DFT (PBE) predicts that HfSi2O6 in C222 has a mean atomic volume of 17.2 Å³ per atom.
DFT (PBE) gives TiTaGe2 in Pmm2 a mean atomic volume of 16.6 Å³ per atom.
CHGNet 0.3.0 (machine-learned potential) predicts that Sn3SiO8 in P2/m (pressure: 5 GPa) has a mean atomic volume of 11.1 Å³ per atom.
DFT-LDA predicts that LiNaO in P4/nmm has a mean atomic volume of 9.5 Å³ per atom.
PET-OMAD-S (machine-learned potential) predicts that Ti2GaB in P63/mmc has a mean atomic volume of 14.3 Å³ per atom.
GFN1-xTB (tight binding) gives InN in P63/mmc a mean atomic volume of 15.2 Å³ per atom. Experimentally, InN (P63mc) has a volume of 15.39 Å³/atom (diffraction).
CHGNet 0.3.0 (machine-learned potential) predicts that Hf3TiS8 in I-42m (at 9 GPa) has a mean atomic volume of 18.6 Å³ per atom.
DFT (PBE) gives CdZnSe2 in P-4m2 a mean atomic volume of 26.6 Å³ per atom.
PET-OMAD-S+D3(BJ) (machine-learned potential) gives rubidium cadmium chloride in P63mc a mean atomic volume of 26.5 Å³ per atom. Measurements on RbCdCl3 (Pnma) find a volume of 26.90 Å³/atom (diffraction).
GFN1-xTB (tight binding) gives altaite (lead(II) telluride) ((001)-plane biaxial strain: +1%) a mean atomic volume of 30.8 Å³ per atom. Experimentally, unstrained PbTe (Fm-3m) has a volume of 29.18 Å³/atom (diffraction).
DFT (PBE) predicts that Ta5W3 in Im-3m has a mean atomic volume of 17.3 Å³ per atom.
rev-vdW-DF2 predicts that InGa3N3Sb in P3m1 (-1% biaxial strain in the (0001) plane) has a mean atomic volume of 15.7 Å³ per atom.
DFT-LDA gives Ga4Al2N3P3 in P3m1 (pressure: 6 GPa) a mean atomic volume of 14.4 Å³ per atom.
rev-vdW-DF2 predicts that Si5C4Sn in R3m has a mean atomic volume of 13.4 Å³ per atom.
DFT (PBE) predicts that Hg5Sn in R32 (uniaxial strain ∥ [0001]: -1.5%) has a mean atomic volume of 26.9 Å³ per atom.
DFT (PBEsol) predicts that bismuth scandate in P4mm has a mean atomic volume of 14.1 Å³ per atom. Measurements on BiScO3 (C2) find a volume of 13.73 Å³/atom (diffraction).
PET-OMAD-S (machine-learned potential) predicts that Pt2TaSi in Pmc21 has a mean atomic volume of 15.3 Å³ per atom.
DFT (PBEsol) gives Ag3Sb in Pmm2 a mean atomic volume of 18.9 Å³ per atom. As measured, Ag3Sb (Pmm2) has a volume of 18.69 Å³/atom (diffraction).
rigid-ion Morse (force field) predicts that TiGeSiO6 in P2 ((001)-plane biaxial strain: -2%) has a mean atomic volume of 16.3 Å³ per atom.
SevenNet-0 (machine-learned potential) gives Hg2SnF6 in P-31m a mean atomic volume of 17.6 Å³ per atom.
PET-OMAD-S (machine-learned potential) gives marcasite iron ditelluride in Pnnm a mean atomic volume of 20.6 Å³ per atom. In the lab, FeTe2 (Pnnm) shows a volume of 21.44 Å³/atom (diffraction).
PET-OMat-S (machine-learned potential) gives Pd5In3 in Pbam a mean atomic volume of 17.2 Å³ per atom. Measurements on it find a volume of 16.35 Å³/atom (diffraction).
PET-MAD-S 1.6 (machine-learned potential) predicts that LaLuO3 in Pnma has a mean atomic volume of 14.4 Å³ per atom.
CHGNet 0.3.0 (machine-learned potential) gives Pb7S6Se in C2/m (+1% uniaxial strain along [001]) a mean atomic volume of 27.7 Å³ per atom.
DFT (PBE) gives Na2SeO in P-6m2 (pressure: 5 GPa) a mean atomic volume of 17.2 Å³ per atom.
Stillinger-Weber (force field) gives wurtzite zinc(II) selenide ((0001)-plane biaxial strain: +1%) a mean atomic volume of 23.0 Å³ per atom. In experiments on unstrained ZnSe (P63mc), the volume is 22.39 Å³/atom (diffraction).
MACE-MPA-0+D3(BJ) (machine-learned potential) gives Hf2SSe3 in P-3m1 (P-3m1 order with 12% unlike pairs) a mean atomic volume of 23.2 Å³ per atom.
PET-MAD-S 1.6 (machine-learned potential) predicts that W3MoO12 in I4mm has a mean atomic volume of 14.0 Å³ per atom.
SevenNet-l3i5 (machine-learned potential) gives ScLiZr2O6 in I-42m a mean atomic volume of 12.9 Å³ per atom.
rev-vdW-DF2 predicts that NbMo2ReS8 in P3m1 (-3% biaxial strain in the (0001) plane) has a mean atomic volume of 17.2 Å³ per atom.
DFT (PBE) predicts that Co2Ni2GeSi3 in Pm ((001)-plane biaxial strain: -3%) has a mean atomic volume of 12.0 Å³ per atom.
DFT (PBEsol) predicts that SRO in I4/mcm has a mean atomic volume of 11.9 Å³ per atom. Experimentally, SrRuO3 (Pnma) has a volume of 12.08 Å³/atom (diffraction).